DFT results

formula & space group & case & theory & remark & result & observed \\
\hline
zinc-blende HgO & - & - & LDA & - & volume 17.0 Å³/atom & HgO (Imm2): volume 16.13 Å³/atom (diffraction) \\
Ta$_{5}$C$_{3}$P$_{2}$ & R$\bar{3}$m & - & SOGGA & - & formation energy per atom -0.79 eV atom⁻¹ & - \\
MgZn2WN4 & I-42m & - & PBEsol & - & electron effective mass 0.60 m_0 & - \\
Cd₃Mg₂SeSTe₃ & C222₁ & - & r2SCAN+D4 & - & calculated direct band gap 1.664 eV & - \\
Mn2Ag5Ga & Pbam & - & HSE06 & not the ground state & average DOS within approximately ±0.4 eV of the Fermi level 0.306 states/eV per atom; spin polarisation of the electronic states near the Fermi level -12.31 %; max. atomic spin moment m$_{s}$ 4.612 μ_B & - \\
NaMnPO$_{5}$ & P$\bar{1}$ & +3% shear, axes [001] and [010] & PBEsol & doubtful & electron effective mass 1.64 m_0 & - \\
Nb$_{3}$Mo$_{3}$PbGe & R3 & - & r2SCAN & - & average DOS within approximately ±0.2 eV of the Fermi level 0.423 states/eV per atom & - \\
Fe$_{3}$N$_{8}$ & R$\bar{3}$m & parallel magnetic moments & HSE06 & - & calculated band gap 0.00 eV & - \\